monoclinic Sn₃PbGe₄Si₄ in Cm, +0.5% uniaxial strain parallel to [010]
functional: PBEsol
D(E) averaged from about 0.4 eV below to about 0.4 eV above EF: 0.067 states/eV per atom
strain energy per atom: 0.166 meV atom⁻¹
uniaxial stress (+ tensile, − compressive): 0.474 GPa

orthorhombic TaNbW₂Mo₂ in Amm2
functional: r2SCAN
D(E) averaged from about 0.2 eV below to about 0.2 eV above EF: 0.453 states/eV per atom

orthorhombic Ba₂CdGeO₅ in Pmm2
functional: PBE
D(E) averaged from about 0.2 eV below to about 0.2 eV above EF: 0.157 states/eV per atom

Nb2CO in P3m1, on the lattice of Nb2CN
functional: r2SCAN
theoretical band gap Eg: 0.0 eV

monoclinic Ge₁₁Si in Cm
functional: rev-vdW-DF2
remark: doubtful: it includes the strain energy of another functional's geometry
formation energy from the elements: 0.0 eV atom⁻¹

orthorhombic HfTiO₄ in Pmn2₁, (001) in-plane biaxial strain of +2.25%, no out-of-plane cell relaxation
functional: PET-OMAD-S (machine-learned potential)
strain energy per atom: 15.57 meV atom⁻¹
direction-averaged in-plane stress σip (positive for tension): 5.711 GPa

orthorhombic Fe₄Co₃Ni in Cmmm, (001) in-plane biaxial strain of -1.5%
functional: r2SCAN
total magnetic moment per atom: 2.2 μ_B/atom

cubic Laves phase Au₂Pb, (110) in-plane biaxial strain of +1.2%
functional: PBEsol
volume per atom: 21 Å3/atom
experiment: unstrained Au2Pb (Fd-3m): volume 20.75 Å³/atom (diffraction)

monoclinic Ir₂Ni₆GeSi₃ in Pm
functional: r2SCAN
volume per atom: 12 Å3/atom

monoclinic In₂GaAlN₄ in Pm, -2% uniaxial strain parallel to [001]
functional: PBE
theoretical direct band gap: 0.660 eV

B2 TiRu in Pm-3m, (110) in-plane biaxial strain of -0.8%
functional: LDA
D(E) averaged from about 0.2 eV below to about 0.2 eV above EF: 0.275 states/eV per atom
average electron speed at the Fermi level: 6.732 10⁵ m/s

tetragonal Cu₂ZnGeTe₄ in I-4, (001) in-plane biaxial strain of -0.8%
functional: MACE-MPA-0 (machine-learned potential)
volume per atom: 28 Å3/atom

rhombohedral ScGa₂AlO₆ in R3
functional: PBE
electron effective mass m*: 0.36 mₑ

tetragonal LaRu₂Ge₂ in I4/mmm
functional: PBEsol
volume per atom: 18 Å3/atom

rhombohedral Hg₂Cd₅S₆Te in R3m
functional: Stillinger-Weber (force field)
C44: 28.73 GPa
polycrystalline Poisson's ratio ν (Hill average): 0.279
polycrystalline longitudinal sound velocity: 4.209 km/s
polycrystalline shear wave velocity: 2.329 km/s
θD from elastic constants: 260.6 K

tetragonal RbMnTe₂ in I-4m2, (001) in-plane biaxial strain of -1.5%
functional: LDA
remark: doubtful
strain energy per atom: 0.287 meV atom⁻¹

rhombohedral CsCrS₂ in R-3m
functional: MACE-MPA-0 (machine-learned potential)
remark: without LO-TO splitting
top zone-centre optical mode: 297 cm-1

HfZrVN3 in P3m1, -1.6% biaxial strain in the (0001) plane
functional: r2SCAN
remark: doubtful
D(E) averaged from about 0.2 eV below to about 0.2 eV above EF: 0.473 states/eV per atom
strain energy per atom: 7.535 meV atom⁻¹
direction-averaged in-plane stress σip (positive for tension): -7.163 GPa

MoSSe, nanosheet
functional: HSE06@PBE
theoretical direct band gap: 2.268 eV

W3MoS6Se2 in P3m1, +3% uniaxial strain along [11-20]
functional: optB88-vdW
hole effective mass (harmonic mean over directions): 0.754 mₑ
strain energy per atom: 10.14 meV atom⁻¹
uniaxial stress (+ tensile, − compressive): 5.521 GPa

tetragonal YPd₃Ge in P4mm, (001) in-plane biaxial strain of +3%, no out-of-plane cell relaxation
functional: PBE
theoretical band gap Eg: 0.0 eV

alpha-quartz SiO2 in P3221, +0.8% biaxial strain in the (0001) plane
functional: PBE
theoretical band gap Eg: 5.6 eV
experiment: unstrained SiO2 (α-quartz, P3121): band gap 8.9 eV

Au3Cu3Sn5Bi in P3m1
functional: r2SCAN
unit cell dimension a: 4.298 angstrom
lattice constant c: 15.96 angstrom
theoretical density: 10.30 g/cm³
average nearest-neighbor distance: 2.696 angstrom
distance from bismuth to the closest atom in its first coordination shell: 2.797 angstrom
longest Bi–neighbour distance in the first coordination sphere: 2.798 angstrom

cubic TiNbMoAl in F-43m
functional: PET-OMat-S (machine-learned potential)
B0: 160 GPa